1. Cd3HgZn2Se6 in P3m1: Stillinger-Weber (force field) lowest optical phonon at the zone centre (negative if imaginary) 27.27 cm⁻¹
2. Ta2Nb2AsN3 in Pmm2, +1.6% biaxial strain in the (001) plane: MACE-MPA-0 (machine-learned potential) (remark: doubtful: it relaxed to a cell whose proportions differ from the given one's by over 8%) lowest optical phonon at the zone centre (negative if imaginary) 57.19 cm⁻¹
3. ordered Cd₀.₇₅Zn₀.₂₅S₀.₇₅Te₀.₂₅ in P3m1, +3% (0001) biaxial strain, out-of-plane dimension fixed: Stillinger-Weber (force field) lowest optical phonon at the zone centre (negative if imaginary) 44.42 cm⁻¹
4. ordered Ga₀.₅Al₀.₅N in R3m, biaxial ε∥ = +1%, (101̄0) plane: GGA-PBEsol lowest optical phonon at the zone centre (negative if imaginary) 111.8 cm⁻¹, mean electronic relative permittivity 5.277, long-wavelength refractive index (mean over directions) 2.297 [measured: Ga0.5Al0.5N (alloy, P63mc): electronic permittivity = 4.4 (film, in the basal plane, infrared ellipsometry)]
5. AlRu₂Si in Fm3̄m, under uniaxial strain of +0.5% in the [110] direction: r²SCAN lowest optical phonon at the zone centre (negative if imaginary) 203.7 cm⁻¹
6. Ir2SbAsSe2 in P21: GGA-PBEsol lowest optical phonon at the zone centre (negative if imaginary) 105.0 cm⁻¹, mean electronic relative permittivity 18.00, long-wavelength refractive index (mean over directions) 4.242
7. ordered In₀.₂Ga₀.₈N in R3m: PET-OMat-S (machine-learned potential) lowest optical phonon at the zone centre (negative if imaginary) 69.84 cm⁻¹
8. Sc2S2Te in P-3m1: optB88-vdW lowest optical phonon at the zone centre (negative if imaginary) 79.08 cm⁻¹
9. ordered CaS₀.₇₅Se₀.₂₅ in P4/mmm, pressure: 1 GPa: GGA-PBEsol lowest optical phonon at the zone centre (negative if imaginary) 73.29 cm⁻¹, mean electronic relative permittivity 5.415, long-wavelength refractive index (mean over directions) 2.327, birefringence (extraordinary less ordinary index) -0.004
10. TlTa₃ in P4/mmm: PET-OMAD-S (machine-learned potential) lowest optical phonon at the zone centre (negative if imaginary) 111.1 cm⁻¹
11. In₆NP₅ in Pmm2: r²SCAN lowest optical phonon at the zone centre (negative if imaginary) 49.51 cm⁻¹
12. MgHg3SeTe3 in R3m, -1.6% biaxial strain in the (0001) plane: PET-OMat-S (machine-learned potential) lowest optical phonon at the zone centre (negative if imaginary) 17.13 cm⁻¹
13. CuAg₅ in Pmmm: r²SCAN lowest optical phonon at the zone centre (negative if imaginary) 45.35 cm⁻¹
14. ordered K₀.₅Li₀.₅BeSb in P3̄m1: PET-OMAD-S+D3(BJ) (machine-learned potential) lowest optical phonon at the zone centre (negative if imaginary) 53.52 cm⁻¹
15. Al₂Ga₂In₃As₇ in I4̄m2: r²SCAN lowest optical phonon at the zone centre (negative if imaginary) 40.85 cm⁻¹, mean lattice thermal conductivity at 300 K 15.56 W/(m K), lattice thermal conductivity across the c axis at 300 K 18.79 W/(m K), mean lattice thermal conductivity at 300 K with a single isotope of each element 15.64 W/(m K)
16. Pd6Au2Zn3Cd in I4mm: r²SCAN lowest optical phonon at the zone centre (negative if imaginary) 69.63 cm⁻¹
17. ordered In₀.₂Al₀.₈P₀.₈Sb₀.₂ in R3m, under uniaxial strain of +3% in the [112̄0] direction: PET-OMat-S (machine-learned potential) lowest optical phonon at the zone centre (negative if imaginary) 36.12 cm⁻¹
18. ordered Ge₀.₁Si₀.₉ in R3m: PET-OMat-S (machine-learned potential) lowest optical phonon at the zone centre (negative if imaginary) 71.62 cm⁻¹
19. Bi₂SnSr₂ in Cmc2₁: r²SCAN lowest optical phonon at the zone centre (negative if imaginary) 28.17 cm⁻¹
20. Pt₂Ta in I4/mmm: rev-vdW-DF2 lowest optical phonon at the zone centre (negative if imaginary) 110.3 cm⁻¹
21. ordered ZnSn₀.₅Si₀.₅As₁.₅P₀.₅ in P1: SevenNet-l3i5 (machine-learned potential) lowest optical phonon at the zone centre (negative if imaginary) 67.07 cm⁻¹
22. LaMg2Cu2 in I4/mmm: optB88-vdW lowest optical phonon at the zone centre (negative if imaginary) 112.3 cm⁻¹
23. CuBC4N4 in P-43m, +2.4% biaxial strain in the (111) plane, other dimensions held: GGA-PBEsol lowest optical phonon at the zone centre (negative if imaginary) 111.1 cm⁻¹, mean electronic relative permittivity 3.151, long-wavelength refractive index (mean over directions) 1.775, birefringence (extraordinary less ordinary index) -0.010
24. BeSe in P4/nmm, +1% uniaxial strain along [100], other dimensions held: r2SCAN+D3(BJ) lowest optical phonon at the zone centre (negative if imaginary) 137.0 cm⁻¹